BaCrF6 (R-3m, no. 166) by r2SCAN+SOC → largest local magnetic moment (spin contribution) 1.999 Bohr magnetons, largest orbital moment magnitude on any atom 0.155 Bohr magnetons
Cs2AlVTe4 (C2, no. 5) by PBEsol+SOC → largest local magnetic moment (spin contribution) 1.937 Bohr magnetons, largest orbital moment magnitude on any atom 0.005 Bohr magnetons
Mg2Mn3O8 (P63mc, no. 186) by vdW-DF-cx → largest local magnetic moment (spin contribution) 2.737 Bohr magnetons
ZrIrCoAl (F-43m, no. 216) by LDA (remark: doubtful: the smearing may have much effect on the result) → largest local magnetic moment (spin contribution) 0.524 Bohr magnetons
Mn2CoAl (F-43m, no. 216), [110], [001] shear strain component = +1.5% by HSE06 (remark: doubtful: the run may have ended in a false, metastable or unconverged electronic or spin state) → largest local magnetic moment (spin contribution) 3.818 Bohr magnetons
MgCrF6 (R-3, no. 148) by r²SCAN → largest local magnetic moment (spin contribution) 1.728 Bohr magnetons
CuV2O6 (P-1) by optB86b-vdW → largest local magnetic moment (spin contribution) 0.546 Bohr magnetons; vs expt.: ordered moment 0.72 μB (triclinic, for Cu, 0 K, powder neutron diffraction with NMR extrapolation)
vanadium(II) chloride (VCl2) (C2/m, no. 12), [010], [001] shear strain component = +4.5% by HISS → largest local magnetic moment (spin contribution) 2.634 Bohr magnetons
BaSr2FeO5 (Immm) by PBEsol (remark: doubtful: the k-mesh, or the interpolation on it, may be too coarse) → largest local magnetic moment (spin contribution) 2.260 Bohr magnetons
wurtz-stannite MnCu2SiS4 by HSE06 → largest local magnetic moment (spin contribution) 4.469 Bohr magnetons; vs expt.: ordered moment 4.1 μB (for Mn, 2 K, neutron powder diffraction)
CaFeOS (Cmc21, no. 36), using the CaCoOS cell parameters by r2SCAN+rVV10 → largest local magnetic moment (spin contribution) 3.052 Bohr magnetons
CrIn2SbO8 (Cmmm), on the lattice of MoIn2SbO8 by HSE06 → largest local magnetic moment (spin contribution) 1.140 Bohr magnetons
CuNbVO6 (P1, no. 1) by BEEF-vdW → largest local magnetic moment (spin contribution) 0.580 Bohr magnetons
V2Se5 (C2/c) by HSE06 → largest local magnetic moment (spin contribution) 2.076 Bohr magnetons
MoPt2S6 (C2/m, no. 12) by HSE06 → largest local magnetic moment (spin contribution) 1.550 Bohr magnetons
Cu2CoGeSe4 (I-42m) by AM05+SOC → largest local magnetic moment (spin contribution) 1.981 Bohr magnetons, largest orbital moment magnitude on any atom 0.200 Bohr magnetons
MgMnC2O6 (R-3, no. 148), under biaxial strain of -1.5% in the (10-10) plane by SOGGA11 → largest local magnetic moment (spin contribution) 4.589 Bohr magnetons
AgMn2InTe4 (I-42m, no. 121) by MS0 → largest local magnetic moment (spin contribution) 4.341 Bohr magnetons
wurtzite manganese telluride by r2SCAN+SOC (remark: not the ground state) → largest local magnetic moment (spin contribution) 4.489 Bohr magnetons, largest orbital moment magnitude on any atom 0.011 Bohr magnetons; vs expt.: MnTe (NiAs type, P63/mmc): ordered moment 5 μB (for Mn)
cuprous chromite (CuCrO2) (Cmcm, no. 63), uniaxial strain ∥ [100]: +3%, transverse dimensions constant by HSE06 → largest local magnetic moment (spin contribution) 2.860 Bohr magnetons; vs expt.: unstrained CuCrO2 (R-3m): ordered moment 2.8 μB (single crystal, for Cr, 5 K, neutron diffraction)
2H-vanadium ditelluride (P63/mmc, no. 194) by BEEF-vdW → largest local magnetic moment (spin contribution) 1.070 Bohr magnetons
PbRuTeO6 (P312, no. 149), at 10 GPa by r2SCAN+SOC → largest local magnetic moment (spin contribution) 1.448 Bohr magnetons, largest orbital moment magnitude on any atom 0.028 Bohr magnetons
HFeO2 (P1) by HSE06 → largest local magnetic moment (spin contribution) 4.120 Bohr magnetons; vs expt.: HFeO2 (α (goethite), Pnma): ordered moment 4 μB (for Fe)
CoBa2I6 (C2/m, no. 12) by SCAN+rVV10 → largest local magnetic moment (spin contribution) 2.550 Bohr magnetons
oxygen (O) (P42/mnm, no. 136), at 1.5 GPa by HISS → largest local magnetic moment (spin contribution) 0.659 Bohr magnetons
CaFeOSe (P21, no. 4) by PBE0 → largest local magnetic moment (spin contribution) 3.511 Bohr magnetons; vs expt.: CaFeOSe (Cmc21): ordered moment 3.52 μB (for Fe, 5 K, powder neutron diffraction)
GeCu2O4 (C2/c), -1.2% uniaxial strain along [100] by LDA → largest local magnetic moment (spin contribution) 0.000 Bohr magnetons; vs expt.: unstrained GeCu2O4 (I41/amd): ordered moment 0.89 μB (for Cu, 2 K, neutron powder diffraction)
SrRuTeO6 (P312, no. 149), -2.4% uniaxial strain parallel to [0001] by r2SCAN+SOC → largest local magnetic moment (spin contribution) 1.522 Bohr magnetons, largest orbital moment magnitude on any atom 0.031 Bohr magnetons
Mg3Mn3Se4Te2 (P3m1, no. 156) by HSE06 (remark: not the ground state) → largest local magnetic moment (spin contribution) 4.602 Bohr magnetons
gamma-nickel orthosilicate, under biaxial strain of -0.8% in the (110) plane by optB88-vdW → largest local magnetic moment (spin contribution) 1.560 Bohr magnetons; vs expt.: unstrained Ni2SiO4 (Pnma): ordered moment 2.03 μB (for Ni, 2 K, neutron powder diffraction)
Li2ReCl6 (R-3, no. 148) by r2SCAN+D3(BJ) → largest local magnetic moment (spin contribution) 2.071 Bohr magnetons
MoVS3Te (P3m1, no. 156) by HSE06+D3(BJ) → largest local magnetic moment (spin contribution) 0.990 Bohr magnetons